DFT results

compound, space group, system, method, remark, atomic volume [A^3/atom], lab value
Cr3Cu, "Cmmm, #65", -, HSE, -, 11, -
Na2HCl, "P4/mmm, #123", -, GGA-PBEsol, -, 19, -
Ca2Si3O8, "C2/m, #12", under biaxial strain of +0.5% in the (001) plane, GGA-PBEsol, -, 10, -
Sc4ZrAg5, "P4/mmm, #123", -, HSE12s, -, 20, -
SrScNi2Ga2, "P-3m1, #164", -, HSE, -, 19, -
WCu7, "Fm-3m, #225", -, r²SCAN, -, 12, -
B1 BeO, -, -, r²SCAN, -, 6, BeO (P63mc): volume = 6.90 Å³/atom (diffraction)
ZnAg2SiTe3S, "P1, #1", -, PET-OMat-S (machine-learned potential), -, 28, -
C9H5N, P-1, at 0.5 GPa, rVV10, doubtful: the cell isn't fully relaxed, 10, "C9H5N (P-1) at ambient pressure: volume = 11.28 Å³/atom (120 K, diffraction)"
ZrNbGaC, P-3m1, P3m1 order with 0% unlike pairs, GGA-PBEsol, -, 15, -
Mg4HgPbSe4Te2, "Cm, #8", under biaxial strain of +1.5% in the (010) plane, GGA-PBEsol, -, 31, -
NiNb2O6, "P-421m, #113", -, r²SCAN, -, 11, NiNb2O6 (Pbcn): volume = 11.16 Å³/atom (diffraction)
La3MnAlS7, "P63, #173", ferromagnetic, GGA-PBEsol, -, 22, -
MoAs2, C2/m, -1% biaxial strain in the (010) plane, GGA-PBEsol, -, 16, unstrained MoAs2 (C2): volume = 16.77 Å³/atom (diffraction)
FeC6Ge2N6, "P-3, #147", -, r2SCAN+rVV10, doubtful: the cell's symmetry or starting geometry may have kept it from a lower structure, 16, -
GeH3Cl, "Cmc21, #36", pressurized to 3 GPa, MACE-MPA-0+D3(BJ) (machine-learned potential), -, 14, -
AgCuIn2S4, C2, -, MACE-MPA-0 (machine-learned potential), -, 24, -
MgRu2CoC, P4/mmm, -, MS2, -, 12, -
CFN, Imm2, -, rVV10, -, 15, -
Mg2GdAg, I4/mmm, -, MACE-MPA-0 (machine-learned potential), -, 23, -
thortveitite-type In2Si2O7, -, +0.8% axial strain in the [001] direction, HSE, -, 12, "unstrained In2Si2O7 (C2/m): volume = 11.89 Å³/atom (300 K, diffraction)"
PbMgS2, "I-42d, #122", -, HSE, -, 28, -
Fe2Pt, "C2/m, #12", -, DFT-LDA, -, 12, -
Pb2SnS3, "Pmmn, #59", under biaxial strain of -0.5% in the (001) plane, HSE, -, 26, -
CoIn2Si2, "C2/m, #12", -, GGA-PBEsol, -, 17, -
CdZn3O4, "P-4m2, #115", -, HSE, -, 13, -
Ti4RuRh, "P4/mmm, #123", -, SevenNet-0 (machine-learned potential), -, 16, -
PdNiInBi, P4mm, -, SevenNet-0 (machine-learned potential), -, 20, -
Pd7Al, "I4/mmm, #139", under biaxial strain of +1.6% in the (001) plane, GGA-PBEsol, -, 14, -
Li2BaSnSTeSe2, Cm, -, DFT-LDA, -, 26, -
C2H8FN4O4P, "Cc, #9", -1.5% axial strain in the [001] direction, HSE06+D3, -, 9, "unstrained C2H8FN4O4P (Cc): volume = 9.40 Å³/atom (120 K, diffraction)"
C2N4O4Te3, "C2/c, #15", -, r2SCAN+D3(BJ), -, 18, -